Task: estimate the derived from G0W0 from r²SCAN (with r²SCAN's spin-orbit coupling added) result for KSnAs in P6<sub>3</sub>mc, hexagonal.
Answer: calculated absolute difference between the G0W0+SOC band gap and 1.7 eV 0.32 eV

Task: estimate the PBEsol with the coupling to phonons result for BaAuSn3 in P4/nmm.
Answer: Sommerfeld coefficient 4.74 mJ/(mol K²)

Task: estimate the r2SCAN result for RbNaBe<sub>2</sub>F<sub>6</sub> in P1, triclinic.
Answer: ε<sub>inf</sub> 1.82

Task: estimate the r²SCAN+rVV10 result for NaSrSn in P63/mmc.
Answer: mean atomic volume 32.8 Å³/atom

Q: What does r2SCAN give for TlPbSCl in Cmc21?
A: The formation energy per atom is -0.90 eV per atom.

Task: estimate the PBE result for cubic perovskite SrNbO<sub>3</sub> in Pm-3m, cubic.
Answer: net magnetization 0.00 μB/atom

Q: What does r²SCAN+rVV10 give for NaAs<sub>4</sub>O<sub>6</sub>Br in C2/m, monoclinic?
A: The mean atomic volume is 16.9 Å³/atom.
In experiments on NaAs4O6Br (Pnma), the volume is 16.65 Å³/atom (diffraction).

Q: What does r²SCAN+rVV10 give for double perovskite LiBa<sub>2</sub>ReO<sub>6</sub>?
A: The mean atomic volume is 13.2 Å³/atom.